Simulation summary

Experiment gives HfO2 (phase not stated) a band gap of 5.68 eV.
Task: estimate the HSE06 result for t-HfO2.
Answer: computed band gap 6.3 eV

Q: What does HSE06 give for RbSr2GdSn12O16 (P1)?
A: The computed band gap is 2.2 eV.

Q: What does HSE06 give for MgCO3 (Pnma)?
A: The computed band gap is 6.7 eV.

Task: estimate the r²SCAN result for Pd3Bi (Pmma).
Answer: computed band gap 0.0 eV

Task: estimate the DD-RSH-CAM with spin-orbit coupling result for Ca3BiI3 (Pm-3m).
Answer: computed band gap 2.0 eV

Q: What does HSE06 give for tugarinovite (MoO2)?
A: The computed band gap is 0.0 eV.

Task: estimate the HSE06 result for MnTi3O7 (P-1).
Answer: computed band gap 2.6 eV

Task: estimate the r²SCAN result for NaCaPd6 (P4/mmm).
Answer: computed band gap 0.0 eV

Task: estimate the HSE06 result for YAgO2 (R-3m).
Answer: computed band gap 2.7 eV

Q: What does r2SCAN+rVV10 give for Cs2Na (P63/mmc)?
A: The computed band gap is 0.0 eV.

Task: estimate the r²SCAN result for BaRuIrAs2 (I-4m2).
Answer: computed band gap 0.0 eV

Task: estimate the r²SCAN result for Pd2Al2Ge (P-3m1).
Answer: computed band gap 0.0 eV

Task: estimate the HSE06 result for RaNiC2 (P4122).
Answer: computed band gap 0.6 eV

Task: estimate the HSE06 result for BaGa2Si2Se8 (P422).
Answer: computed band gap 2.8 eV

Task: estimate the HSE06 result for Zn2ReAs3O13 (P-3).
Answer: computed band gap 4.0 eV

Experimentally, KSbS2 (C2/c) has a band gap of 1.67 eV (polycrystal, 300 K, database entry flagged as not calculated).
Q: What does HSE06 give for KSbS2 (R-3)?
A: The computed band gap is 3.1 eV.

Task: estimate the HSE06 result for In2AlN3 (Cmc21).
Answer: computed band gap 2.1 eV

Q: What does DD-r2SCANH with spin-orbit coupling give for HgInGaSnP4 (I-4)?
A: The computed band gap is 1.2 eV.

Task: estimate the HSEsol result for Cs2PtGeO4 (P42/n).
Answer: computed band gap 0.8 eV

Task: estimate the r²SCAN result for NaGaSe2 (I-42d).
Answer: computed band gap 2.4 eV

Task: estimate the HSE06 result for Ca20PbHgSn6As6Se18 (P-31m).
Answer: computed band gap 1.2 eV

Q: What does r2SCAN+U give for MoTeO6 (P-1)?
A: The computed band gap is 1.9 eV.

Experimentally, Sr3SiO (Pnma) has a band gap of 0.84 eV (powder, diffuse reflectance).
Q: What does HSE06 give for orthorhombic inverse perovskite Sr3SiO?
A: The computed band gap is 0.8 eV.

Q: What does HSE06 give for Ba2InSbTe2 (Pnma)?
A: The computed band gap is 0.9 eV.